DFT results

Task: estimate the HSE06 hybrid DFT result for YVO4 (I41/amd) (temperature: 300).
Answer: largest principal value of the lattice thermal conductivity tensor at 300 K (HSE06, phonon BTE) 11.37 W m-1 K-1, direction-averaged LTC in the isotopically pure limit at 300 K (phonon BTE at the HSE06 level) 8.92 W m-1 K-1, Γ$_{4ph}$/Γ$_{total}$ of heat-carrying modes (300 K, BTE, HSE06) 7.3 %, phonon mean-free-path at a normalised accumulated thermal conductivity of 0.5 at 300 K (Peierls–Boltzmann equation, HSE06) 22.1 nm, BTE-calculated a-axis lattice thermal conductivity κ$_{L}$ at T = 300 K at the HSE06 level 7.68 W m-1 K-1 and bb component of the lattice thermal conductivity tensor at 300 K (BTE with HSE06 force constants) 7.68 W m-1 K-1
Measurements on it find a thermal conductivity of 8.9 W/(m K) (in the basal plane, 295 K, quasi-one-dimensional flash method).

Q: What does r2SCAN meta-GGA give for cubic C1 Ho1 Ru3 (Pm-3m)?
A: The formation energy from the elements is -0.28 eV atom⁻¹.

Q: What does r2SCAN meta-GGA give for the (211) surface of Sc2RuIr (Fm-3m)?
A: The surface energy is 2.34 J/m^2.

Q: What does r2SCAN meta-GGA give for a (10$\bar{1}$4)-oriented RuMo$_{4}$ surface (R$\bar{3}$m)?
A: The surface energy is 2.92 J/m^2.

Q: What does r2SCAN, intrinsic part, bands filled at 300 K give for Sc$_{5}$Si$_{6}$ (Cmmm)?
A: The spin Hall conductivity σ$_{SH}$ from the r2SCAN meta-GGA is -40 ħ/e S/cm and the r2SCAN spin Hall conductivity with spin polarization parallel to the spin current is 40 ħ/e S/cm.

Q: What does r2SCAN meta-GGA give for PdZnF$_{6}$ (R$\bar{3}$)?
A: The net spin moment is 0.00 μB/atom.

Q: What does r2SCAN+rVV10 give for SmCsGeSe$_{4}$ (P2$_{1}$2$_{1}$2$_{1}$) (remark: 4f moments left out)?
A: The net spin moment is 0.00 μB/atom.

Q: What does HSE06 hybrid DFT give for Ga$_{2}$Si$_{2}$O$_{7}$ (C2/c)?
A: The calculated direct gap E$_{g}$^dir is 6.06 eV.

Q: What does r2SCAN meta-GGA give for corundum-type Nb$_{2}$Mg$_{4}$O$_{9}$?
A: The largest principal value of the r2SCAN BTE lattice thermal conductivity tensor at 300 K is 7.96 W m-1 K-1.

Task: estimate the r2SCAN meta-GGA result for BiSc$_{2}$Tm (P4/mmm).
Answer: formation energy from the elements -0.38 eV atom⁻¹

Task: estimate the perturbation theory (r2SCAN) result for Mg$_{2}$TeSe (R3m).
Answer: high-frequency dielectric constant ε$_{∞}$ used in the AMSET calculation 4.7

Task: estimate the r2SCAN meta-GGA result for wolframite-type zinc molybdenum oxide.
Answer: static dielectric constant 19.8
As measured, ZnMoO4 (P-1) has a static permittivity of 8.67 (ceramic, microwave frequency).

Q: What does r2SCAN meta-GGA give for SnPd (P6$_{3}$/mmc)?
A: The formation energy from the elements is -0.49 eV atom⁻¹.

Task: estimate the linear response in r2SCAN result for Ti$_{4}$GeN$_{2}$ (Cmcm).
Answer: λ$_{e}$-ph 0.33

Q: What does r2SCAN+rVV10 give for Hf$_{4}$CO (R$\bar{3}$m)?
A: The E$_{p}$,mid/E$_{p}$,max of the three principal plasma energies is 0.92, the solar absorptance of a flat surface is 46 %, the visible light transmission (VLT) at 10 nm film thickness is 31 %, the plasmonic FOM (−Re ε/Im ε) at 633 nm is 0.05, the reflectance at 633 nm is 49 % and the reflectance difference between polarizations at 633 nm is 11 points.

Q: What does r2SCAN meta-GGA give for CaHf3N4 (R-3m)?
A: The mean atomic volume is 12.2 Å³ per atom.

Q: What does r2SCAN with independent particles and HSE06's gap, at 589 nm give for KLaW2O8 (C2/m)?
A: The double refraction at 589 nm (if that is longer than the direct-gap wavelength) is 0.031 and the refractive index n at 589 nm (below the direct band gap) is 2.05.

Q: What does HSE06 hybrid DFT give for double perovskite barium indium tantalate?
A: The calculated bandgap energy is 5.94 eV.

Task: estimate the r2SCAN meta-GGA result for hcp metallic silver.
Answer: mean atomic volume 17.3 Å³ per atom
As measured, Ag (P63/mmc) has a volume of 17.81 Å³/atom (diffraction).

Task: estimate the RPBE result for AuRhTa$_{6}$ (Pm$\bar{3}$) (compare: elements).
Answer: V$_{RPBE}$ 17.89 Å³ per atom and RPBE enthalpy of formation ΔH$_{f}$ at 0 K -0.184 eV atom⁻¹

Q: What does HSE06 hybrid DFT give for Hg(OH)F (P212121)?
A: The net spin moment is 0.00 μB/atom.

Q: What does r2SCAN meta-GGA give for a (631)-oriented TcNb$_{8}$ surface (I4/mmm)?
A: The work function Φ is 3.75 eV.

Q: What does HSE06 hybrid DFT give for wadeite-type HfRb$_{2}$Si$_{3}$O$_{9}$?
A: The largest principal value of the lattice thermal conductivity tensor at 300 K (HSE06, phonon BTE) is 1.89 W m-1 K-1.

Q: What does HSE06, intrinsic part, bands filled at 300 K give for Sn$_{2}$ZnHgSb$_{4}$ (I$\bar{4}$)?
A: The spin Hall conductivity (HSE06) is 7 ħ/e S/cm and the SHC for spin along the spin-current direction (HSE06) is 5 ħ/e S/cm.

Task: estimate the r2SCAN meta-GGA result for La4Ga6O15 (Ima2).
Answer: hydrostatic piezoelectric coefficient d$_{h}$ 1.03 pC/N, minimum principal strain per unit electric field along the polar axis -0.5 pC/N, largest shear piezoelectric strain constant 25.8 pC/N and k²_max (thickness-shear mode) 9.3 %

Q: What does r2SCAN meta-GGA give for cubic zinc monosulfide?
A: The calculated density is 4.13 g/cc, the energy above the lowest-energy combination of other phases is -601 meV/atom and the E$_{coh}$ is 3.18 eV atom⁻¹.
In experiments on it, the density is 4 g/cm³ (sphalerite, natural, 1.18 wt% Fe) and the cohesive energy is 3.17 eV per atom (β, 298 K).

Q: What does r2SCAN meta-GGA give for a (100)-oriented SnNa$_{6}$Br$_{8}$ surface (Fm$\bar{3}$m)?
A: The surface energy is 0.15 J/m^2.

Task: estimate the PBEsol, harmonic result for Ir$_{3}$Ge$_{7}$ (Im$\bar{3}$m) (element: Ge).
Answer: 1D u$_{rms}$ (Ge, 298 K, PBEsol) 0.071 angstrom

Q: What does r2SCAN meta-GGA give for a (331)-oriented CdRuY$_{4}$ surface (F$\bar{4}$3m)?
A: The surface energy is 1.14 J/m^2.

Task: estimate the r2SCAN meta-GGA result for CaNi3Cu2 (P6/mmm) (remark: the magnetic order is undecided).
Answer: largest local moment 0.23 μ_B, magnetization 0.09 T, magnitude of the spin polarization at the Fermi level 43 % and energetic preference for ferromagnetism over the lowest-lying alternative ordering 0.0 meV per magnetic atom

Task: estimate the r2SCAN meta-GGA result for the (311) surface of Sr3Ga2O6 (Cmc21) (remark: may be polar).
Answer: surface energy 1.04 J/m^2

Task: estimate the HSE06 hybrid DFT result for Hg2Ge2AsP3 (C2).
Answer: mean atomic volume 23.1 Å³ per atom